DFT results

DFT (r2SCAN) predicts that ordered Zn<sub>0.2</sub>Cd<sub>0.8</sub>Se (I-4, tetragonal) has a calculated direct gap E<sub>g</sub>,dir of 1.153 eV.

rVV10 gives I<sub>8</sub>BrCl<sub>3</sub> (P1, triclinic) ((100) in-plane biaxial strain of -2.25%, no out-of-plane cell relaxation) a calculated direct gap E<sub>g</sub>,dir of 1.164 eV.

r²SCANh predicts that GaBrI<sub>2</sub> (P-1, triclinic) has a calculated direct gap E<sub>g</sub>,dir of 3.326 eV.

DFT (LDA) predicts that Al<sub>6</sub>PSb<sub>5</sub> (Pmm2, orthorhombic) has a calculated direct gap E<sub>g</sub>,dir of 0.669 eV.

r²SCAN50 gives In3AlP3Sb (Pmm2) a calculated direct gap E<sub>g</sub>,dir of 3.460 eV.

RS-DDH gives ordered AlAs<sub>0.25</sub>Sb<sub>0.75</sub> (P-4m2, tetragonal) (uniaxial strain ε = +2% along [100]) a calculated direct gap E<sub>g</sub>,dir of 1.289 eV.

hybrid DFT (HSE06) predicts that AgGaSO<sub>5</sub> (C2/c, monoclinic) has a calculated direct gap E<sub>g</sub>,dir of 4.034 eV.

DD-RSH-CAM gives CsLiSnBr<sub>4</sub>Cl<sub>2</sub> (C2, monoclinic) a calculated direct gap E<sub>g</sub>,dir of 5.407 eV.

MN15-L predicts that CsLiSeO<sub>4</sub> (F-43m, cubic) has a calculated direct gap E<sub>g</sub>,dir of 2.883 eV.

hybrid DFT (HSE06) gives RbC<sub>2</sub>O<sub>2</sub> (C2/m, monoclinic) (using the CsC<sub>2</sub>O<sub>2</sub> cell parameters) a calculated direct gap E<sub>g</sub>,dir of 4.360 eV.

DFT-PBEsol gives Sr<sub>2</sub>H<sub>3</sub>Br (P-3m1, trigonal) (using the Ba<sub>2</sub>H<sub>3</sub>Br cell parameters) (remark: doubtful: two programs disagree under PBEsol) a calculated direct gap E<sub>g</sub>,dir of 1.753 eV.

SCAN gives ScAg2InO4 (P-3m1) a calculated direct gap E<sub>g</sub>,dir of 2.002 eV.

vdW-DF2 predicts that Sc2SSeTe (P2_1/m) has a calculated direct gap E<sub>g</sub>,dir of 0.973 eV.

hybrid DFT (HSE06) gives ScAlPAs (Cm, monoclinic) a calculated direct gap E<sub>g</sub>,dir of 2.253 eV.

MGGAC gives ordered HfSn<sub>0.5</sub>Ge<sub>0.5</sub>O<sub>4</sub> (Cmmm, orthorhombic) a calculated direct gap E<sub>g</sub>,dir of 2.989 eV.

RS-DDH gives ordered InSe<sub>0.75</sub>S<sub>0.25</sub> (R3m, rhombohedral) (uniaxial strain ε = -0.5% along [11-20]) a calculated direct gap E<sub>g</sub>,dir of 1.337 eV.

DD-r²SCANH+SOC predicts that BaHfAs<sub>2</sub>O<sub>8</sub> (P-3, trigonal) has a calculated direct gap E<sub>g</sub>,dir of 7.995 eV.

M08-HX predicts that InGa3PAs3 (Pmm2) has a calculated direct gap E<sub>g</sub>,dir of 3.710 eV.

hybrid DFT (HSE06) predicts that ordered In<sub>0.5</sub>Ga<sub>0.25</sub>Al<sub>0.25</sub>N (P-42m, tetragonal) ((001) in-plane biaxial strain of -3%, no out-of-plane cell relaxation) has a calculated direct gap E<sub>g</sub>,dir of 2.169 eV.

r²SCAN50 predicts that Mg<sub>5</sub>OTe<sub>4</sub> (I-4m2, tetragonal) has a calculated direct gap E<sub>g</sub>,dir of 5.520 eV.

HISS predicts that Sn2HfSiO8 (Cmm2) has a calculated direct gap E<sub>g</sub>,dir of 4.969 eV.

r²SCAN+D3(BJ) predicts that GaBiSe (P2<sub>1</sub>/m, monoclinic) (using the AlBiSe cell parameters) has a calculated direct gap E<sub>g</sub>,dir of 0.729 eV.

hybrid DFT (HSE06) predicts that AgCd<sub>2</sub>GaSe<sub>4</sub> (I-42m, tetragonal) has a calculated direct gap E<sub>g</sub>,dir of 1.429 eV. Experiment gives AgCd2GaSe4 (Pmn21) a band gap of 1.7 eV (293 K, optical absorption edge).

optB88-vdW gives Cs<sub>2</sub>HfCl<sub>4</sub>Br<sub>2</sub> (C2/m, monoclinic) ((100) plane strained biaxially by +1%) a calculated direct gap E<sub>g</sub>,dir of 3.667 eV.